According to DFT-HSE06, ordered Ba0.25Sr0.75BrI (space group I4mm, No. 107) (remark: doubtful: it includes the strain energy of another functional's geometry) has a ΔE_mix vs. P4/nmm BaBrI and P4/nmm SrBrI of 3.581 meV atom⁻¹. According to DFT-r2SCAN, Bi2 Sn1 Sr2 (space group Cmc2_1, No. 36) has a ΔH_f of -0.76 eV atom⁻¹. According to DFT-r2SCAN, Ag3 Na1 Se4 Zr1 (space group P-43m, No. 215) ((111) in-plane biaxial strain of -2%) has a strain energy per atom of 2.294 meV atom⁻¹ and an average in-plane stress (σ_xx + σ_yy)/2 (tensile > 0) of -0.647 GPa. At the DFT-HSE06 level, rubidium hexafluorobromate (space group R-3m, No. 166) ((10-10) in-plane biaxial strain of -1.5%) (remark: without LO-TO splitting) shows a highest optical phonon frequency at Γ of 596 cm⁻¹. Experiment gives unstrained RbBrF6 (R-3) a highest zone-centre phonon of 564 cm⁻¹ (powder, Raman spectroscopy at room temperature). At the DFT-r2SCAN level, ordered LaAl0.25Ga0.75 (space group Cm, No. 8) shows an average DOS within approximately ±0.4 eV of the Fermi level of 0.911 states/eV per atom and a highest zone-center phonon frequency of the computed cell of 271.0 cm⁻¹. At the DFT-PBEsol level, Au2 Ba1 Y1 (space group P4/mmm, No. 123) (at the lattice parameters of BaCaAu2) shows an isotropically averaged Drude plasma energy of 4.590 eV, a bare in-plane plasma frequency ω_p,ab of 4.580 eV, a Drude plasma energy ħω_p along the c axis of 4.611 eV, a ρ_0λ averaged over transport directions of 12.90 10⁻¹⁶ Ω m², a basal-plane ρλ of 12.63 10⁻¹⁶ Ω m² and a product of resistivity and electron mean free path along the c direction of 13.49 10⁻¹⁶ Ω m². According to DFT (LDA), La6 Mo1 O12 (space group R-3, No. 148) has a harmonic average of the effective mass of holes over crystal directions of 2.837 m₀. At the PET-OMat-S (machine-learned potential) level, Fe3 Ti2 Y1 (space group P4/mmm, No. 123) (remark: without LO-TO splitting) shows a highest optical phonon frequency at Γ of 329 cm⁻¹. According to DFT-HSE06, Heusler HfPd2Sn (space group Fm-3m) (-0.8% biaxial strain in the (001) plane) has an average volume per atom of 17.6 Å^3/atom. At the MACE-MPA-0 (machine-learned potential) level, ordered SrRu2SiAs0.5P0.5 (space group Amm2, No. 38) shows a lowest zone-centre optic mode frequency (negative when imaginary) of 93.86 cm⁻¹. According to DFT-HSE06, LaYBi2 (space group R-3m) (-0.5% biaxial strain in the (10-10) plane) has an average DOS within approximately ±0.2 eV of the Fermi level of 0.099 states/eV per atom, a strain energy per atom of 0.517 meV atom⁻¹ and an average in-plane stress (σ_xx + σ_yy)/2 (tensile > 0) of -0.484 GPa. According to DFT-PBEsol, Al4BAs3Sb2 (space group R3m) (at 2 GPa) has an average volume per atom of 22.8 Å^3/atom.